Computed values

compound	space group	method	result	measured
Ba2La2NiTe2O12	R-3	HSE06	maximum absolute site-projected moment within Ni spheres 1.73 μ_B	-
calcium indium molybdenum oxide (CaInMo$_2$O$_8$)	I$\bar{4}$, #82	HSE06	maximum absolute site-projected moment within Mo spheres 0.42 μ_B	-
manganese(III) oxide	R$\bar{3}$, #148	HSE06	maximum absolute site-projected moment within Mn spheres 4.09 μ_B	Mn2O3 (Pbca): ordered moment 3.1 μB (for Mn, 2 K, neutron powder diffraction)
Ag3AuIn3O8	P-1	HSE06	maximum absolute site-projected moment within Au spheres 0.32 μ_B; maximum absolute site-projected moment within O spheres 0.24 μ_B	-
lithium nickel molybdenum oxide (Li$_4$NiMoO$_6$)	C2, #5	HSE06	maximum absolute site-projected moment within Ni spheres 1.68 μ_B	-
CuCdZnF6	P-31c	HSE06	maximum absolute site-projected moment within Cu spheres 0.83 μ_B	-
cesium niobium iodide (Cs$_3$Nb$_2$I$_9$)	P6$_3$/mmc, #194	HSE06	maximum absolute site-projected moment within Nb spheres 0.66 μ_B	-
Ca2Cr(PO4)2·2H2O	P-1	HSE06	maximum absolute site-projected moment within Cr spheres 3.14 μ_B	-
barium titanium sulfide (BaTi$_4$S$_8$)	R$\bar{3}$m, #166	HSE06	maximum absolute site-projected moment within Ti spheres 0.44 μ_B	-
K2WBr4F2	C2/m	HSE06	maximum absolute site-projected moment within W spheres 0.84 μ_B	-
BaFe(SO$_4$)$_2$	P$\bar{1}$, #2	HSE06	maximum absolute site-projected moment within Fe spheres 3.49 μ_B	-
indium titanium selenide (InTi$_4$Se$_8$)	F$\bar{4}$3m, #216	HSE06	maximum absolute site-projected moment within Ti spheres 0.68 μ_B	-
cesium hexabromotungstate(V)	C2/c, #15	HSE06	maximum absolute site-projected moment within W spheres 0.68 μ_B	-
LiVMoO4Cl	P21/m	HSE06	maximum absolute site-projected moment within V spheres 2.08 μ_B	-
ZnCrP2O7	P21/c	HSE06	maximum absolute site-projected moment within Cr spheres 3.14 μ_B	-
SrCaCuO$_2$Cl$_2$	I4mm, #107	HSE06	maximum absolute site-projected moment within Cu spheres 0.67 μ_B	-
Ti15VO24	P1	HSE06	maximum absolute site-projected moment within V spheres 2.07 μ_B; maximum absolute site-projected moment within Ti spheres 0.69 μ_B	-
Ba2ScF8	C2/m	HSE06	maximum absolute site-projected moment within F spheres 0.48 μ_B	-
Suzuki-type Na$_6$MnBr$_8$	-	HSE06	maximum absolute site-projected moment within Mn spheres 4.59 μ_B	-
MgAuF6	R-3	HSE06	maximum absolute site-projected moment within Au spheres 0.43 μ_B; maximum absolute site-projected moment within F spheres 0.20 μ_B	-
Cs2UI4Cl2	C2/m	HSE06	maximum absolute site-projected moment within U spheres 1.88 μ_B	-
Cs2CoPd3F12	P-1	HSE06	maximum absolute site-projected moment within Co spheres 2.62 μ_B; maximum absolute site-projected moment within Pd spheres 1.43 μ_B; maximum absolute site-projected moment within F spheres 0.10 μ_B	-
Na$_2$Co(CO$_3$)$_2$	P$\bar{1}$, #2	HSE06	maximum absolute site-projected moment within Co spheres 2.66 μ_B	-
Ce$_3$WO$_6$Cl$_3$	P6$_3$/m, #176	HSE06	maximum absolute site-projected moment within Ce spheres 0.94 μ_B	-